Simulation summary

crystal, symmetry, system, functional, remark, result, lab value
ZnIn2SiP4, I-42m, -, GGA-PBEsol, -, computed smallest valence-to-conduction band gap at the same k-point 1.394 eV, -
LaSF, No. 62, -, DD-r2SCANH, -, computed smallest valence-to-conduction band gap at the same k-point 4.880 eV, "LaSF (P4/nmm): band gap = 2.71 eV (powder, diffuse reflectance)"
Rb₄Au₄Se₂TeS, No. 44, pressure: 2 GPa, HSE, -, computed smallest valence-to-conduction band gap at the same k-point 2.999 eV, -
In3AlSb4, R3m, -, HISS, -, computed smallest valence-to-conduction band gap at the same k-point 1.123 eV, -
BaMg₂O₃, No. 71, ε_biax = +1.6% in the (100) plane, HSE, -, computed smallest valence-to-conduction band gap at the same k-point 4.819 eV, -
HfSn₂SiO₈, No. 35, -, DD-PBE0, -, computed smallest valence-to-conduction band gap at the same k-point 4.361 eV, -
Hg3Zn5S5Se3, P3m1, -, HSE, -, computed smallest valence-to-conduction band gap at the same k-point 0.741 eV, -
SC16 GaAs, Pa-3, +1.5% biaxial strain in the (111) plane, HISS, -, computed smallest valence-to-conduction band gap at the same k-point 0.199 eV; E(ε) − E(0) 5.148 meV atom⁻¹; mean in-plane stress σ∥ (positive = tensile) 2.537 GPa, unstrained GaAs (F-43m): band gap = 1.5 eV (300 K)
CuAgZnGeS4, I-4, -, PBEsol+D3(BJ), -, computed smallest valence-to-conduction band gap at the same k-point 0.371 eV, -
K₂ZnSe₂, No. 72, constrained to the K₂ZnTe₂ lattice, DD-RSH-CAM, -, computed smallest valence-to-conduction band gap at the same k-point 3.464 eV, -
MgBi₄O₈, No. 2, ε_biax = +1% in the (001) plane, HSE, -, computed smallest valence-to-conduction band gap at the same k-point 2.096 eV; E(ε) − E(0) 1.529 meV atom⁻¹; mean in-plane stress σ∥ (positive = tensile) 1.598 GPa, -
Cs₄STe, No. 166, -, GGA-PBEsol, -, computed smallest valence-to-conduction band gap at the same k-point 2.101 eV, -
CaSc₂ZrO₆, No. 146, +1.2% [112̄0]/[0001] shear strain, r²SCAN, -, computed smallest valence-to-conduction band gap at the same k-point 4.961 eV, -
zinc-blende GaSb, No. 216, ε_biax = +0.8% in the (111) plane, HSE, -, computed smallest valence-to-conduction band gap at the same k-point 0.661 eV, unstrained GaSb (F-43m): band gap = 0.67 eV (298 K)
Sc₂GaN₃, No. 12, -, evGW@r2SCAN, -, computed smallest valence-to-conduction band gap at the same k-point 2.427 eV, -
SrGeF, No. 166, -, HISS, -, computed smallest valence-to-conduction band gap at the same k-point 1.408 eV, -
AgAlO₂, No. 194, -, vdW-DF3-opt2, -, computed smallest valence-to-conduction band gap at the same k-point 2.527 eV, -
Ba₂Mg₂SeS₃, No. 25, +2% strain applied along the [001] axis, HSE, -, computed smallest valence-to-conduction band gap at the same k-point 3.022 eV, -
TaPO5, P4/nmm, at 20 GPa, HSE, -, computed smallest valence-to-conduction band gap at the same k-point 6.071 eV, -
Ba₄SbCl₅, No. 71, constrained to the Ba₄AsCl₅ lattice, HSE, -, computed smallest valence-to-conduction band gap at the same k-point 1.808 eV, -
SbSO, I4/mmm, "+2% uniaxial strain along [110], other dimensions held", HSE, doubtful, computed smallest valence-to-conduction band gap at the same k-point 1.192 eV, -
In₂Ga₃P₂As₃, No. 160, -, HISS+SOC, -, computed smallest valence-to-conduction band gap at the same k-point 1.112 eV, -
Mg₃Hf₂TiIr₃Ga₃, No. 44, ε_biax = +2.4% in the (001) plane, GGA-PBEsol, -, computed smallest valence-to-conduction band gap at the same k-point 1.127 eV, -
SrSnSSe, No. 123, -, HSE, -, computed smallest valence-to-conduction band gap at the same k-point 0.414 eV, -
Ca2CdSeO6, R-3, -, DFT-LDA, -, computed smallest valence-to-conduction band gap at the same k-point 2.006 eV, -
ScKSe₂, No. 160, -, HSE, -, computed smallest valence-to-conduction band gap at the same k-point 2.646 eV, -
AlInO₂, No. 107, +2% strain applied along the [110] axis, HSE, -, computed smallest valence-to-conduction band gap at the same k-point 3.334 eV, -
bismuthinite (Bi2S3), Pnma, -, GW (G0W0@r2SCAN), -, computed smallest valence-to-conduction band gap at the same k-point 1.908 eV, Bi2S3 (Pnma): smallest direct gap = 1.7 eV (electrodeposited film)
Sr₆ZrSe₈, No. 225, constrained to the Ca₆ZrSe₈ lattice, HSE, -, computed smallest valence-to-conduction band gap at the same k-point 2.462 eV, -
Cs₂AgAuTe₂, No. 187, -1% strain applied along the [0001] axis, HSE, -, "computed smallest valence-to-conduction band gap at the same k-point 0.298 eV; E(ε) − E(0) 0.358 meV atom⁻¹; σ (uniaxial, tension positive) -0.305 GPa", -
SiH₃I, No. 31, -, HSE12s, -, computed smallest valence-to-conduction band gap at the same k-point 4.806 eV, -
InBN₂, No. 115, -, GGA-PBEsol, -, computed smallest valence-to-conduction band gap at the same k-point 0.778 eV, -